Simulation summary

ZnO2 [Pa-3], (001) surface, 7.3 Å film / TM / ionization energy: 5.08 eV
UPb2TeO8 [P21/c], (001) slab, 4.0 Å film / DFT-HSE06 / ionization energy: 6.77 eV
Ge3SeTe2 [P3m1], (11-20) surface, 4.1 Å film / DFT-r2SCAN / ionization energy: 5.05 eV
LuScS2Br2, ultrathin sheet / DFT-r2SCAN (remark: doubtful) / ionization energy: 7.07 eV
layered perovskite NaLaTiO4, (100) slab, 7.5 Å film / DFT-HSE06 / ionization energy: 5.87 eV
BaTiNiAs2, (100) film, about 12 Å thick / HISS (remark: doubtful) / ionization energy: 3.85 eV
In4S3Se3 [Pm], sheet, 1 layer / EV93 (remark: doubtful) / ionization energy: 4.62 eV
PtSSe [Pm], ultrathin sheet, 2 layers / HSE06+D3 / ionization energy: 5.81 eV
antifluorite Mg2Ge [Fm-3m], (111) surface, 3.7 Å film / DFT-r2SCAN / ionization energy: 3.59 eV
RbBaHgBi [F-43m], (110) slab, 8.9 Å film / DFT-PBEsol / ionization energy: 2.96 eV
CsO [Cmce], (110) surface, 8.0 Å film / r²SCAN+D4 / ionization energy: 2.03 eV
SrAuP [P213], (001) slab, 6.5 Å film / DFT-PBEsol / ionization energy: 3.58 eV
Sr2Ti2Bi2OF2 [I4/mmm], (100) slab, 4.1 Å film / r²SCAN+SOC / ionization energy: 3.36 eV
CaSnO3 [Pnma], (100) surface, 5.7 Å film / DFT (LDA) / ionization energy: 5.91 eV [experiment: CaSnO3 (Pnma): ionisation energy 8.305 eV (film, 12 nm, in situ UPS)]
MgZnO2, (001) film, about 12 Å thick ({110} on the underlying cubic axes) / DFT (LDA) / ionization energy: 6.17 eV
CuSbS2 (copper antimony disulfide) [C2/c], (001) slab, 5.3 Å film / DFT-HSE06 (remark: doubtful) / ionization energy: 5.21 eV [experiment: CuSbS2 (phase not stated): ionisation energy 4.98 eV (surface cleaned in vacuo, thermally treated, XPS)]